Calculated properties

- fluorite-type nickel disilicide: MACE-MPA-0 (machine-learned potential) cell volume per atom 13.5 Å³/atom [measured: volume = 13.17 Å³/atom (diffraction)]
- La2CuSi3 (P-6m2): optB88-vdW cell volume per atom 21.8 Å³/atom
- Ge1 Mg1 V1 (P4/nmm, no. 129), under 6 GPa: vdW-DF3-opt1 cell volume per atom 15.4 Å³/atom
- Cd1 Se2 Sn2 Te1 (P3m1, no. 156), (0001)-plane biaxial strain: -3%: PBEsol cell volume per atom 25.9 Å³/atom
- calcium difluoride (Fm-3m, no. 225), (110)-plane biaxial strain: +3%: N12 cell volume per atom 13.6 Å³/atom [measured: unstrained CaF2 (Fm-3m): volume = 13.59 Å³/atom (diffraction)]
- powellite (calcium molybdenum oxide): r²SCAN cell volume per atom 13.0 Å³/atom [measured: volume = 12.99 Å³/atom (298 K, diffraction)]
- Mg1 Rh1 Ti2 (P4mm, no. 99), under 6 GPa: CHGNet 0.3.0 (machine-learned potential) (remark: doubtful: it relaxed to a cell whose proportions differ from the given one's by over 8%) cell volume per atom 15.7 Å³/atom
- PdSi2P3 (Imm2): r²SCAN cell volume per atom 18.3 Å³/atom